Simulation summary

Zn₃Mg₂S₄Se (space group Imm2)
functional: PBEsol
static dielectric constant: 8.3

LaLuO3 (space group Pnma), +1% uniaxial strain along [100]
functional: r2SCAN
energy relative to the unstrained cell: 0.901 meV/atom
uniaxial stress, positive in tension: 1.978 GPa

Zn₃CuTe₄ (space group P4̄3m), under biaxial strain of +1% in the (110) plane
functional: PBEsol
volume: 27.1 Å³ per atom

La2PtAl3 (space group R-3m)
functional: MS2
density of states within about 0.2 eV of the Fermi level: 0.520 states/eV per atom

ilmenite-type TiNiO₃
functional: rigid-ion Morse (force field)
remark: not the ground state; without LO-TO splitting
highest zone-center phonon frequency: 802 cm⁻¹
observed: highest zone-centre phonon = 705 cm⁻¹ (powder, Raman spectroscopy)

cubic MgSiO₃ perovskite
functional: LDA
formation energy: -2.84 eV per atom
observed: MgSiO3 (Pbca): formation enthalpy = -1546 kJ/mol (298.15 K, critical evaluation of calorimetric and phase-equilibrium data)

Pd₂LaCaSb₂ (space group P3̄m1)
functional: PET-OMat-S (machine-learned potential)
elastic constant C44: 24.02 GPa
Poisson's ratio (Hill average): 0.332
longitudinal speed of sound in a polycrystal: 3.686 km/s
transverse speed of sound in a polycrystal: 1.848 km/s
elastic Debye temperature: 210.3 K

AgAlSeS (space group Cc)
functional: r2SCAN
density: 4.470 g/cm³
mean distance to the nearest neighbour: 2.366 Å
lattice constant a: 8.289 Å
lattice constant b: 8.304 Å
lattice constant c: 6.678 Å
β of the conventional cell: 127.4 °